Simulation summary

1. tetragonal Ga2AlN3 (gallium aluminum nitride) (space group I-4m2, No. 119): DFT-PBE calculated smallest direct gap 2.480 eV [measured: Ga2AlN3 (alloy, P63mc): band gap 4.09 eV (film, photoluminescence peak)]
2. w-BN: HSE03 calculated smallest direct gap 9.599 eV [measured: BN (hexagonal (layered), P63/mmc): smallest direct gap 6.42 eV (film, 300 K, photocurrent excitation spectroscopy)]
3. tetragonal CuSn2SbF8 (space group P4mm, No. 99): DFT-HSE06 calculated smallest direct gap 3.801 eV
4. tetragonal Sr2SO (space group P4/mmm, No. 123): DFT-PBEsol calculated smallest direct gap 2.100 eV
5. trigonal In2TeSe (space group P3m1, No. 156): PBE0@PBE calculated smallest direct gap 1.368 eV
6. ZnPbO2 (space group P4mm), -1% uniaxial strain along [100]: rev-vdW-DF2 calculated smallest direct gap 1.837 eV
7. orthorhombic BaSrZrPbO6 (space group Pmmm, No. 47): HSE03 calculated smallest direct gap 3.261 eV
8. cubic ScN (scandium nitride) (space group Fm-3m, No. 225): rSCAN calculated smallest direct gap 1.175 eV [measured: smallest direct gap 2.1 eV (rock-salt)]
9. tetragonal Pb2ZrTiO6 (lead zirconium titanium oxide) (space group P4/mmm, No. 123): DFT-HSE06 calculated smallest direct gap 2.908 eV
10. trigonal CdZnTe2 (cadmium zinc telluride) (space group P3m1, No. 156), -2.4% biaxial strain in the (0001) plane: DFT-PBE calculated smallest direct gap 0.607 eV
11. B2NP (space group P-6m2), at 6 GPa: vdW-DF calculated smallest direct gap 0.585 eV
12. orthorhombic Al8As7Bi (space group Pmm2, No. 25): DFT-PBE calculated smallest direct gap 0.630 eV
13. Nb2O5 (space group Pmmn): DFT-PBEsol calculated smallest direct gap 2.894 eV [measured: Nb2O5 (orthorhombic, Pbam): band gap 3.5 eV]
14. rock-salt MgSe (space group Fm-3m, No. 225): GW (G0W0@PBEsol) calculated smallest direct gap 3.767 eV [measured: MgSe (zinc blende, F-43m): band gap 4.05 eV (300 K)]
15. hexagonal SiO2 (space group P6_222, No. 180): PBE0@PBE calculated smallest direct gap 8.331 eV [measured: SiO2 (P42/mnm): optical gap 8.75 eV (single crystal, 290 K, optical absorption threshold)]
16. HfZrGeSnO8 (space group I-4): DFT-HSE06 calculated smallest direct gap 5.318 eV
17. anhydrite II (CaSO4), -4.5% biaxial strain in the (010) plane: HSE06@PBE calculated smallest direct gap 8.874 eV
18. zinc-blende AlAs (space group F-43m), at 6 GPa: HSE06@PBE calculated smallest direct gap 3.208 eV [measured: AlAs (F-43m) at ambient pressure: smallest direct gap 3.13 eV (Γ point)]
19. orthorhombic LiAuTe (lithium gold telluride) (space group Fddd, No. 70), +3% uniaxial strain along [010], other dimensions held: DFT (LDA) calculated smallest direct gap 1.674 eV
20. trigonal InGaN2 (indium gallium nitride) (space group P3m1, No. 156), -1% biaxial strain in the (10-10) plane: HSE06@PBE calculated smallest direct gap 1.390 eV [measured: In0.5Ga0.5N (alloy, wurtzite, P63mc): band gap 1.75 eV (film, 295 K, optical absorption)]
21. tetragonal ZrO2 (zirconium oxide) (space group P4_2/nmc, No. 137): GW (G0W0@PBE) calculated smallest direct gap 5.590 eV [measured: ZrO2 (tetragonal, P42/nmc): smallest direct gap 5.87 eV (film, nanostructure, 5 nm layers in Al2O3 nanolaminate, Al2O3 absorption subtracted, optical transmission and reflection)]
22. rhombohedral SrLi4CTe (space group R3m, No. 160), at 6 GPa: r2SCANh calculated smallest direct gap 1.329 eV
23. hexagonal MoSeTe (space group P6_3mc, No. 186), +1.5% biaxial strain in the (0001) plane: HSE06@PBE calculated smallest direct gap 1.630 eV
24. rhombohedral AlBN2 (space group R3m, No. 160), -0.5% biaxial strain in the (0001) plane: PBE0@PBE calculated smallest direct gap 6.010 eV
25. cubic Cs2TlBiBr6 (cesium thallium bismuth bromide) (space group Fm-3m, No. 225), -2.25% biaxial strain in the (001) plane: GLLB-SC calculated smallest direct gap 2.623 eV
26. orthorhombic SrPbSiGeO6 (space group Pmmm, No. 47): DFT-PBE calculated smallest direct gap 1.130 eV
27. monoclinic GeSi2 (space group Cm, No. 8), at 2 GPa: AM05 calculated smallest direct gap 0.472 eV
28. tetragonal CsRbFCl (space group P4mm, No. 99): HSE06@PBE calculated smallest direct gap 6.316 eV
29. tetragonal Hf2GeSiO8 (space group I-4, No. 82): PBE0@PBE calculated smallest direct gap 7.491 eV
30. tetragonal TaNbO5 (tantalum niobium oxide) (space group I4mm, No. 107): GLLB-SC calculated smallest direct gap 3.308 eV
31. Mg2CdZnO4 (space group P3m1), -1% biaxial strain in the (11-20) plane: WC calculated smallest direct gap 0.866 eV
32. tetragonal Ga2AlP3 (gallium aluminum phosphide) (space group I-4m2, No. 119): GW (G0W0@PBE) calculated smallest direct gap 2.477 eV